r²SCAN gives monoclinic TmS₂ in P2₁/c, monoclinic a V/N of 19.4 Å³ per atom.
r2SCAN+rVV10 predicts that cubic KPt₃Si in Pm3̄m, cubic has a V/N of 19.6 Å³ per atom.
PBE gives Th2Ru2In in P4/mbm a V/N of 22.7 Å³ per atom.
r²SCAN gives rhombohedral ErNi₃Al₉ in R32, rhombohedral a V/N of 15.8 Å³ per atom. Experimentally, it has a volume of 16.05 Å³/atom (diffraction).
r²SCAN predicts that hexagonal BaGeSi₃O₉ in P6₃, hexagonal has a V/N of 13.5 Å³ per atom.
r²SCAN predicts that CaThN2 in I41/amd has a V/N of 16.7 Å³ per atom.
r²SCAN predicts that tetragonal BaSm₂PtO₅ in P4/mbm, tetragonal has a V/N of 14.7 Å³ per atom. Experiment gives it a volume of 14.64 Å³/atom (diffraction).
r2SCAN+rVV10 predicts that tetragonal ThO in P4/nmm, tetragonal has a V/N of 22.9 Å³ per atom.